First-principles data

[SCAN] cubic CsMoF3 in Pm-3m, on the lattice of CsMnF3: net magnetic moment μ = 0.00 μB per atom
[r2SCAN] tetragonal ordered Hf0.5Zr0.5O2 in P-4m2, -3% biaxial strain in the (001) plane: strain-induced change in total energy = 40.60 meV atom⁻¹, avg. in-plane stress (+ = tension) = -19.88 GPa
[PBE] hexagonal Co6TaGeSi in P-6, spins alternating (0001) planes: net magnetic moment μ = 0.00 μB per atom
[MACE-MPA-0 (machine-learned potential)] tetragonal AuSbZr2O6 in P4/mmm: E_f = -2.08 eV/atom
[PBE] monoclinic Sr2HfRuO6 in C2/m: V/N = 13.1 Å³/atom
[PBE] cubic ReTe2 (rhenium ditelluride) in Pa-3, -1.6% biaxial strain in the (110) plane: net magnetic moment μ = 0.22 μB per atom
[PBE] cubic GdPtHgCd in F-43m, +0.8% uniaxial strain along [111]: density of electronic states g(E) within roughly 0.2 eV on either side of the Fermi level = 0.606 states/eV per atom, mean Fermi velocity ⟨vF⟩ = 6.499 10⁵ m/s, degree of spin polarisation around EF = -2.07 %, max. atomic spin moment ms = 6.969 Bohr magnetons, strain-induced change in total energy = 0.185 meV atom⁻¹, σ (uniaxial, tension positive) = 0.379 GPa
[PBEsol] tetragonal BaO2 in I4/mmm, -1.6% biaxial strain in the (100) plane (remark: without LO-TO splitting): top zone-centre optical mode = 932 1/cm [experiment: unstrained BaO2 (I4/mmm): highest zone-centre phonon = 843 cm⁻¹ (powder, Raman)]